cadmium thioaluminate (space group No. 82) (keeping the CdAl2Se4 lattice) was studied in DD-r2SCANH, where its computed smallest direct gap equals 4.323 eV. When unstrained CdAl2S4 (tetragonal, I-4) is measured, the band gap is 4.2 eV (approximate). Within r2SCAN0, Ga2AlP3 (space group No. 156) (+2% (0001) biaxial strain, out-of-plane dimension fixed) is found to have a computed smallest direct gap of 3.321 eV. Within r2SCANh+SOC, Sn2Ge2SSe3 (space group No. 6) is found to have a computed smallest direct gap of 1.582 eV. Within rev-vdW-DF2, strontium thiogallate (space group No. 97) is found to have a computed smallest direct gap of 2.631 eV. Within hybrid DFT (HSE06), SrBe2N2 (space group No. 140) (keeping the BaBe2N2 lattice) is found to have a computed smallest direct gap of 2.042 eV. Ag2TlBiCl6 (space group No. 146) was studied in hybrid DFT (HSE06), where its computed smallest direct gap equals 4.037 eV. MgCd3S3Te (space group Pmn21) was studied in DFT (LDA), where its computed smallest direct gap equals 1.148 eV. Hf2N2S (space group No. 164) was studied in DFT-PBEsol, where its computed smallest direct gap equals 1.926 eV. HfTi2S4Se2 (space group P-3m1) was studied in HSE06+D3(BJ), where its computed smallest direct gap equals 0.764 eV. chalcopyrite copper aluminum diselenide ((100) plane strained biaxially by +2%) was studied in hybrid DFT (HSE06), where its computed smallest direct gap equals 2.218 eV. Measurements on unstrained CuAlSe2 (I-42d) find a band gap of 2.67 eV (295 K). Within HSE06+D3, InSiTe3 (space group P-31m) (+0.8% biaxial strain in the (0001) plane) is found to have a computed smallest direct gap of 1.318 eV, an energy relative to the unstrained cell of 1.211 meV/atom and a mean in-plane stress, positive in tension of 0.762 GPa. Within HISS, In4Te2SeS (space group No. 160) is found to have a computed smallest direct gap of 1.272 eV.